First-principles data

Formula & Space group & Case & experimental value & Method & Atomic volume [Å3/atom] \\
\hline
Ga5AlP6 & Pm, no. 6 & - & - & DFT-PBEsol & 20.2 \\
Heusler CuNi2Sn & - & - & volume 13.05 Å³/atom (diffraction) & DFT-PBEsol & 12.8 \\
ordered Ge0.75Si0.25 & P3m1, no. 156 & -1% uniaxial strain parallel to [0001] & - & PET-MAD-S 1.6 (machine-learned potential) & 22.0 \\
Cd6SeSTe4 & P3, no. 143 & +1.2% uniaxial strain parallel to [1-100] & - & DFT (LDA) & 30.6 \\
ordered Mn2Ga0.5Al0.5P2 & C2/m, no. 12 & - & - & DFT-PBE & 13.2 \\
NiIr2 & Immm, no. 71 & - & - & DFT (LDA) & 12.8 \\
HfZn3 & I4/mmm, no. 139 & - & - & WC & 15.3 \\
ordered Al0.75Ga0.25Se & I422, no. 97 & at 3 GPa & - & revPBE & 22.4 \\
BaAuInAs2 & P3m1, no. 156 & -3% uniaxial strain parallel to [0001] & - & DFT-PBEsol & 26.6 \\
CoPt2NiSi2 & R3m, no. 160 & at 10 GPa & - & DFT-PBEsol & 12.9 \\
Si2N2O & Cmc2_1, no. 36 & ε_biax = -2% in the (001) plane & unstrained Si2N2O (Cmc21): volume 11.81 Å³/atom (diffraction) & DFT-PBEsol & 11.6 \\
ordered Si0.5Ge0.5 & P6_3/mmc, no. 194 & - & - & SCAN & 17.7 \\
spinel ZnIn2O4 & Fd-3m & -1.2% uniaxial strain along [001] & - & WC & 12.9 \\
CsNiCl3-type CsCdBr3 & - & +0.5% uniaxial strain parallel to [0001] & unstrained CsCdBr3 (P63mc): volume 34.87 Å³/atom (293 K, diffraction) & DFT-PBEsol & 33.8 \\
ordered Li2Zr0.5Ti0.5SiO5 & P4mm, no. 99 & ε_biax = -1.2% in the (001) plane & - & DFT-PBEsol & 10.4 \\
ordered Co2Si0.75Ge0.25 & Pm, no. 6 & NM calculation & - & DFT-PBE & 10.8 \\
In5NP2As2 & R3m, no. 160 & - & - & DFT-PBE & 25.5 \\
YScInN3 & Pm, no. 6 & - & - & DFT-r2SCAN & 13.0 \\
TiO2 & P42/nmc & - & TiO2 (P42/mnm): volume 10.40 Å³/atom (diffraction) & DFT-PBE & 10.2 \\
tetragonal spinel LiZnNbO4 & - & +1.6% uniaxial strain parallel to [001] & unstrained LiZnNbO4 (P4322): volume 11.09 Å³/atom (diffraction) & PET-OMAD-S (machine-learned potential) & 11.0 \\
NbCrCN & P3m1, no. 156 & - & - & DFT-r2SCAN & 9.9 \\
MgInAlO4 & Imma, no. 74 & +1% uniaxial strain parallel to [001] & - & SevenNet-0+D3(BJ) (machine-learned potential) & 11.3 \\
SiO2 & Pna2_1, no. 33 & ε_biax = -1.5% in the (001) plane & unstrained SiO2 (P3221): volume 12.58 Å³/atom (298 K, diffraction) & non-SCC DFTB (tight binding) & 13.5 \\
Ba3MnNbO7 & Aea2, no. 41 & - & - & PBE+U & 15.3 \\